Task: estimate the PBEsol result for CdZn4Se3Te2 (space group Cm, no. 8) (+1.6% (001) biaxial strain, out-of-plane dimension fixed).
Answer: effective mass of electrons 0.07 m₀

Q: What does SevenNet-0 (machine-learned potential) give for La2LuNi9 (space group R-3m, no. 166)?
A: The heat of formation is -0.35 eV atom⁻¹.

Q: What does r²SCAN give for NbAg3 (space group P4/nmm, no. 129) (at the lattice parameters of HfAg3)?
A: The mean distance to the closest neighbouring atom is 2.918 Å and the mean Nb-site bond distance (CN = 12) is 3.031 Å.

Q: What does PET-OMAD-S (machine-learned potential) give for AuSbS (space group C2/m, no. 12)?
A: The atomic volume is 22.8 Å3/atom.

Task: estimate the PET-OMat-S+D3(BJ) (machine-learned potential) result for CH7N7O4 (space group Pc, no. 7).
Answer: atomic volume 9.2 Å3/atom
Experiment gives it a volume of 9.59 Å³/atom (293 K, diffraction).

Task: estimate the PET-OMAD-S (machine-learned potential) result for Sr2Cu2GaGe3 (space group Amm2, no. 38).
Answer: bulk modulus B_0 60 GPa

Task: estimate the PBEsol result for Ca4H6BrCl (space group C2/m, no. 12) (uniaxial strain ∥ [010]: +3%).
Answer: atomic volume 14.2 Å3/atom

Q: What does HSE06+D3 give for AgAuCl4 (space group C2/m, no. 12) (uniaxial strain ∥ [001]: +3%)?
A: The computed band-gap energy is 1.90 eV.

Task: estimate the PET-OMat-S (machine-learned potential) result for Ba2Mn3Sb2O2 (space group I4/mmm, no. 139) (remark: doubtful: it relaxed to a cell whose proportions differ from the given one's by over 8%).
Answer: single-crystal elastic constant C44 33.66 GPa, Poisson's ratio (Hill) 0.243, v_L (polycrystal) 4.034 km/s, transverse elastic wave velocity in the polycrystal 2.349 km/s and Debye characteristic temperature from elastic data 270.3 K

Q: What does SevenNet-l3i5 (machine-learned potential) give for SrNiPdSi (space group R3m)?
A: The Hill-averaged shear modulus G_H is 28.10 GPa, the E_Hill is 74.70 GPa, the single-crystal elastic constant C11 is 138.9 GPa, the single-crystal elastic constant C12 is 64.72 GPa, the single-crystal elastic constant C13 is 44.45 GPa and the single-crystal elastic constant C33 is 91.87 GPa.

Task: estimate the SevenNet-l3i5 (machine-learned potential) result for Mn2O3 (space group R-3, no. 148) (-3% (0001) biaxial strain, out-of-plane dimension fixed) (remark: doubtful).
Answer: wavenumber of the lowest-lying optical phonon at the Brillouin zone centre (negative if imaginary) 27.17 cm^-1

Q: What does r²SCAN give for Zr2Ru3IrSi2Ge (space group Amm2, no. 38)?
A: The ρ_calc is 9.764 g cm⁻³, the mean distance to the closest neighbouring atom is 2.503 Å, the cell parameter a is 3.916 Å, the unit cell dimension b is 10.54 Å, the c-axis lattice parameter is 6.648 Å and the mean Ir-site bond distance (CN = 7) is 2.664 Å.